Crystal, Space group, observed, Functional, Calculated band gap [eV]
CoGaMn, P4/nmm, -, r²SCAN, 0.00
Zn2PN3, Cmc21, "optical gap = 3.7 eV (at an unstated temperature, by diffuse reflectance spectroscopy, on a powder)", DD-r²SCANH with spin-orbit coupling, 4.76
Ag₂GeHgSe₃Te, Cm, -, HSE, 0.39
Li2ZrI6, R-3, -, HSE06+D3, 2.45
GaLiS₄Zn₂, I4̄2m, -, HSE, 3.67
NNb₂Ti, P4/nmm, -, HSE, 0.00
Ba8Sr7Bi8PtIn8O48, P1, -, B3LYP, 1.10
F₆LiSb, R3̄, -, HSE, 7.70
Ga₂Sc, Imma, -, r²SCAN, 0.00
L21 InNi₂Zr, -, -, r²SCAN+rVV10, 0.00
PbS₃, Aea2, -, G0W0 with spin-orbit coupling, 1.52
AgAsO₃, C2/c, -, an optimally tuned hybrid with spin-orbit coupling, 3.98
Ag₄CdGe₂S₇, Cc, -, HSE, 1.89
P₄S₆, P2₁/c, -, r²SCAN+rVV10, 2.34
AgInTeS, I212121, -, HSE, 1.16
AsPSiZn, I2₁2₁2₁, -, HSE, 1.81
Bi₄CdO₈, P1̄, -, DD-r²SCANH with spin-orbit coupling, 2.30
CdCsLuTe₃, Cmcm, -, DD-RSH-CAM with spin-orbit coupling, 2.32
Mg₂MnO₆W, P2₁/c, -, HSE, 2.54
tialite (Al₂O₅Ti), -, -, DD-RSH-CAM, 6.60
AgCuCdSiS4, I-4, -, DD-r²SCANH with spin-orbit coupling, 2.37
γ-GeMg₂O₄, -, "GeMg2O4 (spinel, Fd-3m): optical gap = 5.1 eV (film, spectroscopic ellipsometry)", r²SCAN, 4.12
tetragonal NaNbO3, P4/mbm, NaNbO3 (Pbcm): band gap = 3.4 eV (approximate typical value), HSE, 3.01
Cd₂CuGaS₄, I4̄2m, -, DD-r²SCANH with spin-orbit coupling, 2.06